Simulation summary

1. zinc blende CdS (F-43m): GW (G0W0@LDA) computed bandgap energy 2.13 eV [measured: band gap 2.42 eV (sphalerite, 298 K)]
2. scandium indium nitride (Sc$_2$InN$_3$) (P-3m1): DFT-PBE computed bandgap energy 1.05 eV
3. copper oxide (CuO) (P4$_2$/mmc), ε$_{biax}$ = +3% in the (100) plane: DFT-PBEsol computed bandgap energy 0.00 eV
4. vanadium tungsten niobium sulfide (VW$_2$NbS$_8$) (Pmm2): DFT (LDA) computed bandgap energy 0.00 eV
5. zirconium palladium silicide (ZrPdSi$_2$) (P4/mmm): DFT (LDA) computed bandgap energy 0.00 eV
6. w-BAs: HSE06@PBE computed bandgap energy 1.79 eV [measured: BAs (cubic (zinc blende), F-43m): band gap 1.82 eV (single crystal, 300 K, UV-visible absorption)]
7. hafnium zirconium titanium nitride (HfZr$_2$Ti$_2$N$_5$) (R3m), ε$_{biax}$ = -1.5% in the (0001) plane: vdW-DF-cx computed bandgap energy 0.00 eV
8. SnGeTe2 (R-3m), +1.2% biaxial strain in the (0001) plane: PBE0 computed bandgap energy 0.99 eV
9. scandium indium aluminum nitride (ScIn$_2$Al$_3$N$_6$) (P3m1): DFT (r2SCAN) computed bandgap energy 1.11 eV
10. cubic SrSnO3 (Pm-3m): DFT (r2SCAN) (remark: doubtful) computed bandgap energy 2.15 eV [measured: SrSnO3 (orthorhombic perovskite, Pnma): band gap 4.27 eV (indirect)]
11. K2PdCl4 (P4/mmm), -0.75% biaxial strain in the (001) plane: DFT (r2SCAN) computed bandgap energy 1.69 eV [measured: unstrained K2PdCl4 (P4/mmm): optical gap 1.83 eV (single crystal, 8 K, optical absorption)]
12. yttrium scandium indium nitride (Y$_2$Sc$_2$InN$_5$) (R3m): DFT (r2SCAN) computed bandgap energy 0.97 eV
13. Nb4AsP3 (Cm): DFT-PBE computed bandgap energy 0.00 eV
14. cubic GeTe: B3PW91 computed bandgap energy 1.06 eV [measured: GeTe (amorphous): optical gap 0.5 eV (300 K, photon energy where absorption coefficient is 100 cm-1, optical absorption)]
15. niobium titanium carbide (NbTi$_3$C$_4$) (R-3m), ε$_{biax}$ = +2% in the (0001) plane: DFT (LDA) computed bandgap energy 0.00 eV
16. SnGeSiN4 (Cm): PBE0@PBE computed bandgap energy 3.02 eV